Crystal, Symmetry, Functional, Remark, Result, observed
Ti3Si4, "C2/m, #12", r²SCAN, -, volume 17 Å³/atom, -
Hg2SnGeBi3P, "P1, #1", PET-MAD-S 1.6 (machine-learned potential), without LO-TO splitting, highest phonon wavenumber at q = 0 (without LO–TO splitting) 314 1/cm, -
TiNbNi2Cd2, "P-3m1, #164", PET-OMat-S (machine-learned potential), -, Voigt–Reuss–Hill shear modulus 45.51 GPa; isotropic Young's modulus in the Voigt–Reuss–Hill (VRH) scheme 122.7 GPa; elastic stiffness c11 204.5 GPa; elastic stiffness c12 123.2 GPa; elastic stiffness c13 70.65 GPa; elastic stiffness c33 271.5 GPa, -
Co2Ag2Cu3, I4mm, r2SCAN+rVV10, -, net magnetization 0.5 μB/atom, -
C6HBr2N3O6, "C2, #5", r2SCAN+rVV10, -, volume 14 Å³/atom, "volume = 14.61 Å³/atom (296 K, diffraction)"
WMo3S4Te4, "P-6m2, #187", r2SCAN+D3(BJ), -, volume 21 Å³/atom, -
Ta5Pd2, "I4/mmm, #139", r²SCAN, -, unit-cell edge length a 3.286 Å; length of lattice vector c 22.21 Å; ρ 15.47 g cm⁻³; mean distance to the closest neighbouring atom 2.773 Å; d_min(Ta–first shell) 2.716 Å; d_max from Ta to its first coordination shell 3.342 Å, -
HfVPtS6, Cm, r²SCAN, -, net magnetization 0.1 μB/atom, -